{"compound": "hexagonal CoRhAs", "space_group": "P-62m, no. 189", "method": "r2SCAN", "density [g/cm³]": 9.435, "mean distance to the nearest neighbour [Å]": 2.415, "lattice constant a [Å]": 6.353, "lattice constant c [Å]": 3.576, "mean distance from the Co site to its 11 nearest neighbours [Å]": 2.734}
{"compound": "cubic Mg3Cd", "space_group": "Pm-3m, no. 221", "system": "uniaxial strain ∥ [001]: +2.4%", "method": "PBEsol", "density [g/cm³]": 3.584, "mean distance to the nearest neighbour [Å]": 3.086, "shortest distance from Mg to its first shell of neighbours [Å]": 3.086, "longest distance from Mg to its first shell of neighbours [Å]": 3.137, "mean transverse strain [%]": -0.889}
{"compound": "ZrNbSi2", "space_group": "Pm", "method": "PBEsol", "density [g/cm³]": 6.171, "mean distance to the nearest neighbour [Å]": 2.536, "lattice constant a [Å]": 5.153, "lattice constant b [Å]": 3.740, "lattice constant c [Å]": 13.42, "β of the conventional cell [°]": 90.70}
{"compound": "tetragonal LaAgOSe", "space_group": "I4_1md, no. 109", "method": "PBEsol", "density [g/cm³]": 7.269, "mean distance to the nearest neighbour [Å]": 2.349, "lattice constant a [Å]": 4.730, "lattice constant c [Å]": 13.96, "mean distance from the La site to its first shell of neighbours [Å]": 2.252}
{"compound": "cubic perovskite CaNbO3", "space_group": "Pm-3m", "method": "PBEsol", "density [g/cm³]": 4.766, "mean distance to the nearest neighbour [Å]": 2.155, "lattice constant a [Å]": 3.980, "mean distance from the Nb site to its 6 nearest neighbours [Å]": 1.990}
{"compound": "MgSnZn2O4", "space_group": "P3m1", "method": "PBEsol", "density [g/cm³]": 5.289, "mean distance to the nearest neighbour [Å]": 2.010, "lattice constant a [Å]": 3.277, "lattice constant c [Å]": 11.40, "mean distance from the Sn site to its 4 nearest neighbours [Å]": 2.317}
{"compound": "tetragonal SrTiO3", "space_group": "I4/mcm", "method": "PBE", "density [g/cm³]": 4.984, "mean distance to the nearest neighbour [Å]": 2.115, "lattice constant a [Å]": 5.564, "lattice constant c [Å]": 7.900, "shortest distance from Ti to another atom [Å]": 1.973, "lab value": "a = 5.511, c = 7.796 Å (diffraction); SrTiO3 (Pm-3m): density 5118 kg/m³ (single crystal)"}
{"compound": "trigonal GeCl2 (germanium(II) chloride)", "space_group": "P-3m1, no. 164", "method": "rVV10", "density [g/cm³]": 3.068, "mean distance to the nearest neighbour [Å]": 2.721, "lattice constant a [Å]": 3.936, "lattice constant c [Å]": 5.790, "mean distance from the Ge site to its 6 nearest neighbours [Å]": 2.721}
{"compound": "cubic LiAg2Sb", "space_group": "Fm-3m, no. 225", "method": "PBE", "density [g/cm³]": 7.376, "mean distance to the nearest neighbour [Å]": 2.931, "lattice constant a [Å]": 6.769, "mean distance from the Sb site to its 8 nearest neighbours [Å]": 2.931}
{"compound": "BaSrZr2O6", "space_group": "Amm2", "method": "PBEsol", "density [g/cm³]": 5.819, "mean distance to the nearest neighbour [Å]": 2.201, "lattice constant a [Å]": 8.303, "lattice constant b [Å]": 5.873, "lattice constant c [Å]": 5.893, "mean distance from the Zr site to its 6 nearest neighbours [Å]": 2.080}
{"compound": "Pb5Si3", "space_group": "R3m", "method": "PBEsol", "density [g/cm³]": 7.199, "mean distance to the nearest neighbour [Å]": 2.679, "lattice constant a [Å]": 4.463, "lattice constant c [Å]": 44.95, "mean distance from the Pb site to its 4 nearest neighbours [Å]": 2.801}
{"compound": "tetragonal RuCoPd2Si8", "space_group": "P4mm, no. 99", "method": "PBEsol", "density [g/cm³]": 5.652, "mean distance to the nearest neighbour [Å]": 2.388, "lattice constant a [Å]": 3.848, "lattice constant c [Å]": 11.86, "mean distance from the Pd site to its 8 nearest neighbours [Å]": 2.487}
{"compound": "Mg2HfSiO6", "space_group": "R3", "method": "PBEsol", "density [g/cm³]": 5.853, "mean distance to the nearest neighbour [Å]": 1.879, "lattice constant a [Å]": 5.058, "lattice constant c [Å]": 13.49, "mean distance from the Hf site to its 6 nearest neighbours [Å]": 2.088}
{"compound": "tetragonal AuLi2AsSe4", "space_group": "P-42m, no. 111", "method": "PBEsol", "density [g/cm³]": 5.256, "mean distance to the nearest neighbour [Å]": 2.440, "lattice constant a [Å]": 5.754, "lattice constant c [Å]": 5.742, "mean distance from the Se site to its 4 nearest neighbours [Å]": 2.491}
{"compound": "rhombohedral graphite (carbon)", "space_group": "R-3m, no. 166", "system": "C2/m before relaxation", "method": "rev-vdW-DF2", "density [g/cm³]": 2.292, "mean distance to the nearest neighbour [Å]": 1.423, "lattice constant a [Å]": 2.465, "lattice constant c [Å]": 9.922, "shortest distance from C to another atom [Å]": 1.423, "lab value": "a = 2.46 Å (3R graphite); C (phase not stated): density 2.25 g/cm³ (black form)"}
{"compound": "triclinic HfGeSi2N4O2", "space_group": "P1, no. 1", "method": "PBE", "density [g/cm³]": 4.596, "mean distance to the nearest neighbour [Å]": 1.726, "lattice constant a [Å]": 5.161, "lattice constant b [Å]": 5.597, "lattice constant c [Å]": 5.622, "mean distance from the Hf site to its 4 nearest neighbours [Å]": 2.022}
{"compound": "W2MoTaS8", "space_group": "P3m1", "method": "PBE+D3(BJ)", "density [g/cm³]": 7.049, "mean distance to the nearest neighbour [Å]": 2.420, "lattice constant a [Å]": 3.190, "lattice constant c [Å]": 24.09, "mean distance from the Ta site to its 6 nearest neighbours [Å]": 2.444}
{"compound": "trigonal MgZn4CuO6", "space_group": "P3m1, no. 156", "method": "PBE", "density [g/cm³]": 5.049, "mean distance to the nearest neighbour [Å]": 1.987, "lattice constant a [Å]": 3.275, "lattice constant c [Å]": 15.77, "mean distance from the Cu site to its 4 nearest neighbours [Å]": 1.991}
{"compound": "cubic Pb4C3Ge", "space_group": "P-43m, no. 215", "system": "uniaxial strain ∥ [110]: -1.5%", "method": "PBE", "density [g/cm³]": 8.785, "mean distance to the nearest neighbour [Å]": 2.405, "shortest distance from Ge to its first shell of neighbours [Å]": 2.606, "longest distance from Ge to its first shell of neighbours [Å]": 2.610, "mean transverse strain [%]": 0.406}
{"compound": "rocksalt scandium phosphide", "space_group": "Fm-3m, no. 225", "method": "PBE", "density [g/cm³]": 3.359, "mean distance to the nearest neighbour [Å]": 2.658, "lattice constant a [Å]": 5.315, "mean distance from the P site to its 6 nearest neighbours [Å]": 2.658, "lab value": "density 3.28 g/cm³ (X-ray), a = 5.313 Å (NaCl type, powder)"}
{"compound": "FeCoGa2", "space_group": "P21", "method": "PBEsol", "density [g/cm³]": 8.600, "mean distance to the nearest neighbour [Å]": 2.377, "lattice constant a [Å]": 4.627, "lattice constant b [Å]": 4.574, "lattice constant c [Å]": 4.639, "β of the conventional cell [°]": 90.27}
{"compound": "trigonal HfTaNb2N4", "space_group": "P3m1, no. 156", "method": "PBEsol", "density [g/cm³]": 11.72, "mean distance to the nearest neighbour [Å]": 2.193, "lattice constant a [Å]": 2.987, "lattice constant c [Å]": 11.03, "mean distance from the Hf site to its 6 nearest neighbours [Å]": 2.240}
{"compound": "monoclinic Cs4SnTeS3", "space_group": "Cm, no. 8", "system": "Cm site ordering, fraction of unlike pairs = 50%", "method": "PBEsol", "density [g/cm³]": 4.034, "mean distance to the nearest neighbour [Å]": 2.965}
{"compound": "cubic LaAl6", "space_group": "Pm-3m, no. 221", "method": "r2SCAN", "density [g/cm³]": 2.283, "mean distance to the nearest neighbour [Å]": 2.675, "lattice constant a [Å]": 6.026, "mean distance from the Al site to its 5 nearest neighbours [Å]": 2.537}